First-principles data

## SrHfO3 [Cmcm]
WC results
remark: doubtful: it includes the strain energy of another functional's geometry
E_form: -3.3 eV per atom
observed: SrHfO3 (monoclinic): formation enthalpy = -1827 kJ/mol, or -3.787 eV/atom

## copper(II) sulfide [P63mc], +2.4% biaxial strain in the (0001) plane
r2SCAN results
unit-cell edge length a: 3.723 Å
lattice parameter c: 23.52 Å
calculated density: 4.499 g/cm3
average nearest-neighbor distance: 2.242 Å
smallest first-neighbour distance of sulfur: 2.234 Å
maximum distance from S to its first-shell neighbors: 2.267 Å
observed: unstrained CuS (covellite, P63/mmc): density = 4.7 g/cm³ (specific gravity of mineral)

## Nb2Pd [Fmmm], +0.5% biaxial strain in the (100) plane
LDA results
DOS near EF (about ±0.2 eV): 0.696 states/eV per atom
mean carrier speed at the Fermi energy: 5.208 10⁵ m/s
energy relative to the unstrained structure: 0.355 meV/atom
⟨σ∥⟩ (tension positive): 0.864 GPa

## Ba3SrIn4N4 [I4mm]
r2SCAN results
calculated density: 6.047 g/cm3
average nearest-neighbor distance: 2.285 Å
unit-cell edge length a: 5.735 Å
lattice parameter c: 16.95 Å
average nearest-neighbor distance around Sr (CN = 5): 2.834 Å
average nearest-neighbor distance around Ba (CN = 5): 2.846 Å

## La2NiP2 [I4/mmm]
r2SCAN results
E_form: -1.3 eV per atom

## Heusler TaRu2Al [Fm-3m]
PBEsol results
cell volume per atom: 14 Å^3/atom

## GaAlPSb [P2221]
r2SCAN results
conduction-band effective mass: 0.16 mₑ

## LaAgPt2In2 [Cccm]
PET-OMAD-S (machine-learned potential) results
Hill shear modulus: 41.94 GPa
E_VRH: 112.0 GPa
νH: 0.336
vL (polycrystal): 3.839 km/s
transverse wave speed cT in a polycrystalline solid: 1.910 km/s
Debye temperature from elastic constants: 231.8 K

## Ba3PtO4 [I4/mmm], -0.5% biaxial strain in the (001) plane
HSE06 results
remark: without LO-TO splitting
highest-frequency Γ mode without LO–TO splitting: 654 1/cm

## chalcopyrite-type zinc germanium phosphide, +0.5% biaxial strain in the (110) plane
SevenNet-0 (machine-learned potential) results
remark: without LO-TO splitting
highest-frequency Γ mode without LO–TO splitting: 306 1/cm
observed: unstrained ZnGeP2 (I-42d): highest zone-centre phonon = 399 cm⁻¹ (optical phonon spectroscopy)

## MgCd2S2Te [P3m1]
MS2 results
calculated energy gap: 0.5 eV

## silicon telluride [R-3m]
rVV10 results
remark: without LO-TO splitting
highest-frequency Γ mode without LO–TO splitting: 302 1/cm

## Fe2Mn3Ni [C2/m]
rVV10 results
remark: not the ground state; doubtful
DOS near EF (about ±0.2 eV): 1.167 states/eV per atom
spin polarisation in the vicinity of the Fermi level: 32.43 %
maximum atom-resolved spin moment: 1.197 μ_B

## HfTiSe2Te2 [P-3m1]
HSE06+D3(BJ) results
E_form: -1.1 eV per atom

## MgCdZn2O4 [I-4m2], +2% biaxial strain in the (001) plane
LDA results
cell volume per atom: 10 Å^3/atom

## SnSi5 [I-4m2], at 1.5 GPa
PBEsol results
remark: without LO-TO splitting
highest-frequency Γ mode without LO–TO splitting: 486 1/cm

## W4Rh [R-3m], on the lattice of Nb4Rh
HSE12s results
calculated energy gap: 0.0 eV

## Be2Sn2BiSb3 [C2]
r2SCAN results
average distance from the Sn site to its 4 nearest neighbors: 2.852 Å

## V2In3 [C2/m]
PBEsol results
remark: without LO-TO splitting
highest-frequency Γ mode without LO–TO splitting: 312 1/cm

## B2 iron monosilicide, -2% biaxial strain in the (110) plane
HSE06 results
wavenumber of the lowest-lying optical phonon at the Brillouin zone centre (negative if imaginary): 296.8 1/cm

## SrSi2-type barium disilicide, -2.4% biaxial strain in the (001) plane
PET-OMat-S (machine-learned potential) results
cell volume per atom: 25 Å^3/atom
observed: unstrained BaSi2 (P-3m1): volume = 25.20 Å³/atom (diffraction)

## diindium pentatelluride [C2/m], +0.75% uniaxial strain along [010]
HSE06+D3(BJ) results
calculated energy gap: 0.9 eV

## LiAgCdSiSe3Te [P1]
MACE-MPA-0 (machine-learned potential) results
bulk elastic modulus: 33 GPa

## HfNbAg [P4/nmm]
PBEsol results
DOS near EF (about ±0.2 eV): 0.816 states/eV per atom
Hill shear modulus: 57.70 GPa
E_VRH: 152.9 GPa
C11: 211.2 GPa
C12: 111.7 GPa
C13: 114.8 GPa

## Cu2ZnY2Se5 [Cm]
HSE06 results
calculated direct band gap: 2.092 eV

## Sb2Se2Te [R3m]
r2SCAN+D3(BJ) results
cell volume per atom: 29 Å^3/atom
observed: volume = 28.79 Å³/atom (diffraction)

## KC2O2 [C2/m]
AM05 results
remark: doubtful: it includes the strain energy of another functional's geometry
E_form: -1.1 eV per atom

## Ta2Mo4C3N3 [P3m1]
MACE-MPA-0 (machine-learned potential) results
remark: without LO-TO splitting
highest-frequency Γ mode without LO–TO splitting: 594 1/cm

## Mg2YAu2 [I4/mmm]
r2SCAN results
wavenumber of the lowest-lying optical phonon at the Brillouin zone centre (negative if imaginary): 65.68 1/cm

## Be2GeSiP4 [I-4]
SG4 results
cell volume per atom: 17 Å^3/atom

## KCuAl2Se4 [I-4]
r2SCAN results
remark: without LO-TO splitting
highest-frequency Γ mode without LO–TO splitting: 369 1/cm

## YCoAl5 [P4/mmm], +1% uniaxial strain along [100]
LDA results
calculated energy gap: 0.0 eV